Compound  Space group  Case  Theory  Remark  Result  lab value
NiCo3Si8  Pmmm  -  LDA (VWN)  -  density of states N(E) averaged over approximately EF ± 0.4 eV 0.280 states/eV per atom  -
Al8Co4Sc  I4/mmm  +0.8% isotropic strain within the (110) plane  LDA  -  density of states N(E) averaged over approximately EF ± 0.4 eV 0.656 states/eV per atom  -
NbVO4  P-42_1m  FM spin arrangement  AM05  -  density of states N(E) averaged over approximately EF ± 0.4 eV 0.405 states/eV per atom; spin polarization near the Fermi level 82.45 %; maximum site-projected spin moment 1.329 μ_B  -
Hf2MoC3  P6_3mc  +4.5% [11-20] uniaxial strain, lateral dimensions fixed  PBE  -  density of states N(E) averaged over approximately EF ± 0.4 eV 0.663 states/eV per atom  -
Si6C5Ge  P3m1  -  optB88-vdW  doubtful  density of states N(E) averaged over approximately EF ± 0.4 eV 0.144 states/eV per atom  -
L10 IrV  P4/mmm  -  LDA  -  density of states N(E) averaged over approximately EF ± 0.4 eV 1.064 states/eV per atom  -
VWO4  P2_1/c  AFM, alternating (001) planes  LDA+U  -  density of states N(E) averaged over approximately EF ± 0.4 eV 0.387 states/eV per atom; maximum site-projected spin moment 1.785 μ_B  -
Al6Te7  P2_1/m  -  PBEsol  -  density of states N(E) averaged over approximately EF ± 0.4 eV 0.195 states/eV per atom  -
ZnCdCu4O6  Cm  -  PBEsol  -  density of states N(E) averaged over approximately EF ± 0.4 eV 0.364 states/eV per atom  -
Ni3CoFe2B6  Amm2  -2.25% isotropic strain within the (010) plane  revTPSS  -  density of states N(E) averaged over approximately EF ± 0.4 eV 0.434 states/eV per atom; spin polarization near the Fermi level -9.31 %; maximum site-projected spin moment 1.216 μ_B  -
AlTi2Se4  Fd-3m  at p = 9 GPa  SCAN  -  density of states N(E) averaged over approximately EF ± 0.4 eV 0.387 states/eV per atom; spin polarization near the Fermi level 50.29 %  -
Sn3WO8  Pmmm  -  PBEsol  doubtful  density of states N(E) averaged over approximately EF ± 0.4 eV 0.322 states/eV per atom  -
Fe2Sr3O5Br2  I4/mmm  +0.75% strain applied along the [001] axis  LDA  -  density of states N(E) averaged over approximately EF ± 0.4 eV 0.357 states/eV per atom; spin polarization near the Fermi level -25.78 %; maximum site-projected spin moment 3.187 μ_B  unstrained Fe2Sr3O5Br2 (I4/mmm): ordered moment = 4.08 μB (for Fe, 4 K, neutron powder diffraction)
PtCo  P6_3/mmc  spin-unpolarized  TPSS  -  density of states N(E) averaged over approximately EF ± 0.4 eV 2.207 states/eV per atom  -
Co6HfGe6  P6/mmm  -  PBE  -  density of states N(E) averaged over approximately EF ± 0.4 eV 0.678 states/eV per atom  -
C14 Laves phase Cr2Ti  -  -  SCAN  -  density of states N(E) averaged over approximately EF ± 0.4 eV 0.715 states/eV per atom  -
Pb2Si4C3Ge3  P3m1  at p = 0.5 GPa  PBE  -  density of states N(E) averaged over approximately EF ± 0.4 eV 0.218 states/eV per atom  -
ordered Ta0.25Nb0.75O2  P2/m  -  r²SCAN  -  density of states N(E) averaged over approximately EF ± 0.4 eV 0.405 states/eV per atom  -
In3B5N8  P3m1  -  LDA  -  density of states N(E) averaged over approximately EF ± 0.4 eV 0.260 states/eV per atom  -
Ni5Pd3Si8  Cm  +1.5% strain applied along the [001] axis  LDA  -  density of states N(E) averaged over approximately EF ± 0.4 eV 0.285 states/eV per atom; energy difference ΔE with respect to the unstrained lattice 1.467 meV atom⁻¹; longitudinal stress in uniaxial tension (+) or compression (−) 2.113 GPa  -
Al10Ni3Rh2  P4/mmm  +4.5% biaxial strain parallel to (001), zero out-of-plane strain  r²SCAN  -  density of states N(E) averaged over approximately EF ± 0.4 eV 0.384 states/eV per atom  -
MoZrCS  P-6m2  P-6m2 ordering, 0% unlike pairs  PBE  -  density of states N(E) averaged over approximately EF ± 0.4 eV 0.526 states/eV per atom  -
In3Ag12Au  Pmmm  -  PBEsol  -  density of states N(E) averaged over approximately EF ± 0.4 eV 0.291 states/eV per atom  -
WMoN2  P3m1  +2% biaxial strain in the (0001) plane  PBEsol  -  density of states N(E) averaged over approximately EF ± 0.4 eV 0.391 states/eV per atom; energy difference ΔE with respect to the unstrained lattice 17.73 meV atom⁻¹; average in-plane normal stress (+ tensile, − compressive) 13.74 GPa  -
Ti6CN5  P2/m  +3% [010] uniaxial strain, lateral dimensions fixed  LDA  doubtful: the average over energy may be far from the value at the Fermi level itself, and can even change the other way  density of states N(E) averaged over approximately EF ± 0.4 eV 0.408 states/eV per atom  -
Ru4Pt2NiAl7  P4mm  at 8 GPa  r²SCAN  -  density of states N(E) averaged over approximately EF ± 0.4 eV 0.400 states/eV per atom  -
Ga5In5NiLa2  I-4m2  -  r²SCAN  -  density of states N(E) averaged over approximately EF ± 0.4 eV 0.328 states/eV per atom  -
PtW3S8  P-6m2  -  rev-vdW-DF2  -  density of states N(E) averaged over approximately EF ± 0.4 eV 0.248 states/eV per atom  -
Hf8C5  R-3m  -2% biaxial strain in the (0001) plane  rev-vdW-DF2  -  density of states N(E) averaged over approximately EF ± 0.4 eV 0.395 states/eV per atom  -
Si2CGe  P3m1  -1% biaxial strain in the (0001) plane  PBE  -  density of states N(E) averaged over approximately EF ± 0.4 eV 0.240 states/eV per atom  -
TaSiC2  P3m1  P3m1 order with 25% unlike pairs  PBE  doubtful: the average over energy may be far from the value at the Fermi level itself, and can even change the other way  density of states N(E) averaged over approximately EF ± 0.4 eV 0.259 states/eV per atom  -
CoRu3Si8  Pmmm  on the lattice of CoNi3Si8  PBEsol  -  density of states N(E) averaged over approximately EF ± 0.4 eV 0.431 states/eV per atom  -